First-principles data

HSE06 hybrid DFT gives Mg2ZnN2 (space group Ibca) a calculated E_g^dir of 2.06 eV. HSE06 hybrid DFT predicts that mercuric chloride (HgCl2) (space group Pnnm) has a calculated E_g^dir of 3.95 eV. Experimentally, HgCl2 (Pnma) has an optical gap of 4.45 eV (300 K, optical absorption edge). HSE06 hybrid DFT gives TlPbTa3TeO10F2 (space group P212121) a calculated E_g^dir of 4.76 eV. HSE06 hybrid DFT predicts that Pt7AsS13 (space group P2/m) has a calculated E_g^dir of 1.53 eV. HSE06 hybrid DFT gives beryllium sulfide (BeS) (space group Imm2) a calculated E_g^dir of 3.14 eV. HSE06 hybrid DFT predicts that CuPt-ordered InGaAs2 (space group R3m) has a calculated E_g^dir of 0.50 eV. As measured, Ga0.5In0.5As (alloy, F-43m) has a band gap of 0.75 eV. HSE06 hybrid DFT gives monoclinic lithium metaborate a calculated E_g^dir of 7.46 eV. Measurements on it find an optical gap of 7.56 eV (vacuum-UV transmission cutoff). r2SCAN meta-GGA predicts that VIrGe (space group F-43m) has a calculated E_g^dir of 1.35 eV. HSE06 hybrid DFT gives CdZnSb3As (space group P41) a calculated E_g^dir of 0.74 eV. HSE06 hybrid DFT gives NaCaTi2W2FeCo3As6 (space group Pm) a calculated E_g^dir of 0.92 eV. r2SCAN+U predicts that Rb4PbTiO6 (space group C2/m) has a calculated E_g^dir of 2.33 eV and a calculated band gap with SOC of 2.34 eV. BEEF-vdW gives AlTiNbO6 (space group Pc) a calculated E_g^dir of 2.35 eV and a calculated band gap with SOC of 2.35 eV. HSE06 hybrid DFT gives Cs2WOF6 (space group Cc) a calculated E_g^dir of 6.83 eV, a calculated band gap with SOC of 6.74 eV, a D_calc of 4.64 g cm⁻³ and an E_compound − E_competing phases of -31 meV atom⁻¹. HSE06 hybrid DFT predicts that Cs4CdBi2 (space group R-3m) has a calculated E_g^dir of 1.10 eV and a calculated band gap with SOC of 0.64 eV. HSE06 hybrid DFT gives Re4Os4Ge3Si10 (space group C2/c) a calculated E_g^dir of 0.77 eV. HSE06 hybrid DFT predicts that Y2Bi4O8Te (space group P4/mmm) has a calculated E_g^dir of 1.50 eV. HSEsol predicts that mercurous tungstate (Hg2WO4) (space group C2/c) has a calculated E_g^dir of 3.29 eV, a calculated band gap with SOC of 2.98 eV, a D_calc of 9.52 g cm⁻³ and an E_compound − E_competing phases of 11 meV atom⁻¹. HSE06 hybrid DFT gives LaWB4 (space group Pbam) a calculated E_g^dir of 0.50 eV, a D_calc of 8.85 g cm⁻³ and an E_compound − E_competing phases of 11 meV atom⁻¹. HSE06 hybrid DFT gives SnSeS (space group P-3m1) a calculated E_g^dir of 1.73 eV. r2SCAN+U gives rhombohedral iron(III) fluoride (space group R-3c) a calculated E_g^dir of 4.15 eV. HSE06 hybrid DFT gives IrSiP (space group Pmn21) a calculated E_g^dir of 1.14 eV. r2SCANh predicts that SrTa2O6 (space group P-31m) has a calculated E_g^dir of 5.85 eV, a calculated band gap with SOC of 5.81 eV, a D_calc of 7.01 g cm⁻³ and an E_compound − E_competing phases of 35 meV atom⁻¹. In the lab, SrTa2O6 (orthorhombic, Pnma) shows a band gap of 4.4 eV. In the lab, SrTa2O6 (phase not stated) shows a band gap of 4.4 eV (powder). HSE06 hybrid DFT gives TlPb6BiNiSi6O21 (space group R32) a calculated E_g^dir of 3.54 eV. HSEsol predicts that hafnium monosilicide (HfSi) (space group F-43m) has a calculated E_g^dir of 0.44 eV, a calculated band gap with SOC of 0.34 eV, a D_calc of 6.29 g cm⁻³ and an E_compound − E_competing phases of 1506 meV atom⁻¹. Experimentally, HfSi (FeB type, Pnma) has a density of 10.27 g/cm³.